Q: What does PBEsol give for Ge2NiPt in Pmc21 (+3.6% (001) biaxial strain)?
A: The DOS within ~0.2 eV of EF is 0.383 states/eV per atom and the average in-plane stress (tensile positive) is 4.587 GPa.

Q: What does MACE-MPA-0 (machine-learned potential) give for rutile HfO2 in P42/mnm?
A: The compression modulus is 211 GPa.
As measured, HfO2 (PbCl2 type, Pnma) has a bulk modulus of 340 GPa.

Task: estimate the r2SCAN result for AsCd2PSr in P4mm (remark: doubtful).
Answer: hole eff. mass (directional harmonic avg.) 0.466 m₀

Task: estimate the LDA result for Ag2CoSn in P4/nmm (+3.6% shear strain between [001] and [110]).
Answer: DOS within ~0.2 eV of EF 0.474 states/eV per atom, strain-induced change in total energy 2.290 meV atom⁻¹ and shearing stress (τ) 1.394 GPa

Task: estimate the MACE-MPA-0 (machine-learned potential) result for wurtzite SiGe in P63mc.
Answer: lowest optical phonon frequency at Γ (imaginary shown as negative) 91.37 cm⁻¹

Q: What does LDA give for ordered TlCl0.5Br0.5 in P4mm?
A: The elastic modulus C13 is 31.98 GPa, the elastic modulus C33 is 59.67 GPa, the elastic modulus C44 is 17.62 GPa, the Voigt-Reuss-Hill Poisson ratio ν_VRH is 0.328, the longitudinal sound speed in the polycrystalline material is 2.764 km s⁻¹ and the aggregate shear-wave velocity VS is 1.400 km s⁻¹.

Q: What does LDA give for GeS (germanium(II) sulfide) in R3m (-1% (0001) biaxial strain)?
A: The atomic volume is 18.5 A^3/atom.
Experiment gives unstrained GeS (Pnma) a volume of 20.48 Å³/atom (diffraction).

Q: What does PBEsol give for TiTaNb2N4 in P3m1 (+3% biaxial strain in the (0001) plane)?
A: The atomic volume is 10.6 A^3/atom.

Q: What does HSE06 give for Cu4In3ScO8 in P2/m?
A: The computed smallest direct gap is 2.159 eV.

Task: estimate the PBEsol result for PbSrHfTiO6 in Pmm2.
Answer: hole eff. mass (directional harmonic avg.) 0.539 m₀

Task: estimate the PBE result for Fe3Ni2 in C2/m (under uniaxial strain of -2.25% in the [001] direction, other dimensions fixed).
Answer: net magnetization 1.78 μ_B/atom
Measurements on unstrained Fe0.6Ni0.4 (alloy, Fm-3m) find a saturation moment per atom of 1.8 μB (experimental value quoted from Swartzendruber et al.).

Q: What does PBEsol give for LaRu6Si4Y in Pmmm (-3% (010) biaxial strain)?
A: The distance from Si to its farthest first-shell neighbor is 2.397 Å and the εzz (z normal to the (010) plane) is 2.834 %.